Al4GeO8 (C2/m), on the lattice of Ga4GeO8
functional: HSE06@PBE
computed lowest direct band-gap energy E_dir: 4.954 eV

cesium copper bismuth chloride (Cs2CuBiCl6) (Fm-3m, No. 225), on the lattice of Cs2CuInCl6
functional: PBE+U
computed lowest direct band-gap energy E_dir: 2.649 eV

AlBN2 (P-4m2, No. 115), -1.5% biaxial strain in the (001) plane
functional: PBE+D3(BJ)
computed lowest direct band-gap energy E_dir: 3.183 eV

barium strontium zirconium oxide (BaSrZr2O6) (P4/mmm, No. 123), +1.2% biaxial strain in the (001) plane
functional: BLYP
computed lowest direct band-gap energy E_dir: 3.532 eV

Pb4SeSnTe4 (R3m, No. 160)
functional: r²SCAN0
computed lowest direct band-gap energy E_dir: 1.354 eV

pyrochlore La2Ti2O7 (Fd-3m), +1% uniaxial strain along [110]
functional: DFT (LDA)
computed lowest direct band-gap energy E_dir: 2.718 eV
experimental value: La2Ti2O7 (P21): optical gap = 4.05 eV (from a Tauc plot, at an unstated temperature, by diffuse reflectance, on a powder)

orthorhombic HNaO
functional: GW (G0W0@LDA)
computed lowest direct band-gap energy E_dir: 5.790 eV

Cd2GeLi4S8Sn (Pm, No. 6)
functional: PBE+D3(BJ)
computed lowest direct band-gap energy E_dir: 2.176 eV

AlB5N6 (R32, No. 155)
functional: GFN1-xTB (tight binding)
computed lowest direct band-gap energy E_dir: 2.220 eV

magnesium copper gallium oxide (Mg4CuGaO6) (P2/m, No. 10)
functional: RPBE
computed lowest direct band-gap energy E_dir: 0.886 eV

LuO4P (P6222, No. 180)
functional: PBE+D4
computed lowest direct band-gap energy E_dir: 5.474 eV
experimental value: LuO4P (I41/amd): optical gap = 8.6 eV (host exciton creation energy)

CdI2-type HfS2
functional: PBE0
computed lowest direct band-gap energy E_dir: 3.476 eV

zinc gallium selenide (ZnGa2Se4) (Ama2, No. 40), -0.5% biaxial strain in the (001) plane
functional: HSE06@PBE
computed lowest direct band-gap energy E_dir: 1.753 eV
experimental value: unstrained ZnGa2Se4 (defective stannite, I-42m): band gap = 2.32 eV (single crystal, 298 K, optical absorption)

scandium aluminum niobium oxide (ScAlNb2O8) (C222, No. 21)
functional: DFT (r2SCAN)
computed lowest direct band-gap energy E_dir: 2.292 eV

orthorhombic SeSn (Pnma, No. 62), +2.4% biaxial strain in the (100) plane
functional: GW (G0W0@PBE)
computed lowest direct band-gap energy E_dir: 1.203 eV
experimental value: unstrained SeSn (Pnma): smallest direct gap = 1.3 eV

C2PbSi (P3m1, No. 156), -1.5% biaxial strain in the (10-10) plane
functional: r²SCAN+rVV10
computed lowest direct band-gap energy E_dir: 1.021 eV

monoclinic MgO4W, -3% biaxial strain in the (010) plane
functional: DFT (LDA)
computed lowest direct band-gap energy E_dir: 3.208 eV
experimental value: unstrained MgO4W (wolframite, monoclinic, P2/c): band gap = 4.06 eV

C6Si5Sn (P3m1, No. 156), -1.2% biaxial strain in the (0001) plane
functional: HSE06@PBE
computed lowest direct band-gap energy E_dir: 3.369 eV

In5GaAs6 (P-4m2), at 0.5 GPa
functional: DFT (r2SCAN)
computed lowest direct band-gap energy E_dir: 0.170 eV

hafnium platinum sulfide (HfPtS4) (P2/m, No. 10), +2% uniaxial strain along [100]
functional: HSE06@PBE
computed lowest direct band-gap energy E_dir: 1.790 eV

zinc indium aluminum oxide (Zn3InAlO6) (R3m, No. 160), +2% uniaxial strain along [0001], other dimensions held
functional: DFT (r2SCAN)
computed lowest direct band-gap energy E_dir: 1.769 eV

gallium aluminum nitride (GaAlN2) (P3m1, No. 156), +1.5% biaxial strain in the (11-20) plane
functional: HSE06@PBE
computed lowest direct band-gap energy E_dir: 3.680 eV

2H-Se2W (P63/mmc, No. 194), at 1.5 GPa
functional: PW91
computed lowest direct band-gap energy E_dir: 1.599 eV
experimental value: Se2W (2H, P63/mmc) at ambient pressure: smallest direct gap = 1.71 eV (77 K, A exciton transition energy, exciton binding not added)

rock-salt NaCl (Fm-3m), on the lattice of AgCl
functional: hybrid DFT (HSE06)
computed lowest direct band-gap energy E_dir: 6.956 eV
experimental value: unstrained NaCl (Fm-3m): band gap = 8.6 eV (298 K)

Sr2ZnMoO6 (Fm-3m)
functional: DFT (LDA)
computed lowest direct band-gap energy E_dir: 2.271 eV

ceria (CeO2)
functional: revPBE
computed lowest direct band-gap energy E_dir: 1.992 eV
experimental value: smallest direct gap = 3.37 eV (fluorite, powder, diffuse reflectance)

GeHfO7Y2 (Cm, No. 8)
functional: DFT-PBEsol
computed lowest direct band-gap energy E_dir: 4.367 eV

WMo2Si6 (C222), -4.5% biaxial strain in the (001) plane
functional: hybrid DFT (HSE06)
computed lowest direct band-gap energy E_dir: 1.052 eV

cubic BaF2 (Fm-3m), -3% biaxial strain in the (110) plane
functional: HSE06@PBE
computed lowest direct band-gap energy E_dir: 8.818 eV
experimental value: unstrained BaF2 (fluorite, Fm-3m): smallest direct gap = 11.0 eV (single crystal, Γ15-Γ1 interband transition, above exciton peak, reflection spectra)

copper gallium aluminum oxide (Cu2GaAlO4) (P2/m, No. 10)
functional: PBE+U
computed lowest direct band-gap energy E_dir: 1.564 eV

h-BN, -3% biaxial strain in the (0001) plane
functional: DFT-PBEsol
computed lowest direct band-gap energy E_dir: 3.725 eV
experimental value: BN (hexagonal (layered), P63/mmc): smallest direct gap = 6.42 eV (film, 300 K, photocurrent excitation spectroscopy)

SnPtS4 (C2/m), on the lattice of SnPtSe4
functional: HSEsol
computed lowest direct band-gap energy E_dir: 1.615 eV